Simulation summary

crystal; symmetry; system; measured; theory; remark; theoretical lowest direct bandgap [eV]
h-MgO; P63/mmc; +2.25% uniaxial strain along [0001], other dimensions held; unstrained MgO (Fm-3m): band gap = 8.0 eV (probably optical gap); r²SCAN; -; 3.716
cesium hexafluoroniobate (CsNbF6); R-3; under uniaxial strain of -1.5% in the [0001] direction, other dimensions fixed; -; HSE06@PBE; -; 8.352
Pb3Zr2TiO9; Amm2; -; -; WC; -; 2.753
δ-rubidium lead iodide; -; -; -; GGA-PBE; -; 2.415
quartz-type germanium dioxide; -; -; band gap = 6.6 eV (hexagonal, quartz type); PBE0; -; 5.918
BePdF6; R-3; -; -; HSE06@PBE; -; 3.627
Pd2TeSeS2; -; two-dimensional structure, both in-plane lattice constants changed by -1%; -; GGA-PBEsol; -; 1.516
In2GaAl2Sb5; Cm; -; -; GGA-PBEsol; -; 0.344
zinc blende germanium carbide; F-43m; +1.2% uniaxial deformation along [111]; -; GGA-PBE; -; 2.995
WMoS4; R3m; -; WMoS4 (alloy, P63/mmc): smallest direct gap = 1.92 eV (80 K, reflectance); GFN1-xTB (tight binding); doubtful: it relaxed to a cell whose proportions differ from the given one's by over 8%; 1.188
BaCaPI; Pmm2; -; -; GGA-PBE; -; 1.073
wurtzite gallium nitride; P6_3mc; under uniaxial strain of +1.5% in the [11-20] direction, other dimensions fixed; unstrained GaN (wurtzite, P63mc): band gap = 3.3 eV; GW (G0W0@PBE); -; 2.881